Compound & Symmetry & System & Functional & Remark & Theoretical smallest direct gap [eV] & expt. \\
\hline
AuCuF$_{6}$ & #14 & - & DFT (PBEsol) & doubtful: the gap is so narrow that the bands may be crossed or inverted & 0.354 & - \\
ordered Cd$_{0.25}$Hg$_{0.25}$Zn$_{0.5}$Te (010) surface & #8 & 4.4 Å film & HSE06 hybrid DFT & - & 3.002 & - \\
Ge2SeTe & R3m & (11-20) surface, 8.2 Å film & DFT-LDA & - & 0.993 & - \\
As$_{2}$CuLu (100) surface & #129 & 3.8 Å film & HSE03 & doubtful & 0.620 & - \\
ordered Hg$_{0.4}$Zn$_{0.6}$Se$_{0.6}$Te$_{0.4}$ (010) surface & #8 & 4.2 Å film & DFT (PBEsol) & - & 1.757 & - \\
As$_{4}$Ga$_{4}$HgS & #160 & - & HSEsol & - & 0.988 & - \\
BrF$_{6}$HgP & #1 & free-standing 2D crystal, 2 layers & PBEsol+D3 & doubtful: the gap is so narrow that the bands may be crossed or inverted & 0.067 & - \\
Cs4BeP2 & R-3m & (11-20) surface, 14.9 Å film & HSE06 hybrid DFT & - & 1.085 & - \\
ordered Cd$_{0.8}$Hg$_{0.2}$S$_{0.8}$Se$_{0.2}$ (010) surface & #44 & 8.3 Å film & HISS & - & 2.305 & - \\
B-tantalum(V) oxide (001) surface & #15 & 8.1 Å film & DFT (PBEsol) & - & 2.977 & bulk Ta2O5 (Amm2): band gap 4.0 eV (powder, diffuse reflectance) \\
Cu2GeSe3 & Cmc21 & - & HSE06 hybrid DFT & - & 0.904 & Cu2GeSe3 (Imm2): band gap 0.8 eV (thermal gap) \\
AgF$_{6}$K & #166 & - & HSE06 hybrid DFT & - & 3.663 & - \\
ordered Sc$_{0.6}$In$_{0.2}$Ga$_{0.2}$N & #44 & - & DFT (PBEsol) & - & 1.056 & - \\
InGaS2 & P21/m & (010) surface, 9.2 Å film & HSE06 hybrid DFT & - & 2.208 & - \\
AlLaLu$_{2}$O$_{6}$ (110) surface & #31 & 9.3 Å film & HISS & - & 4.196 & - \\
AgP3O8 & C2/m & (110) surface, 12.3 Å film & HSE06 hybrid DFT & - & 4.388 & - \\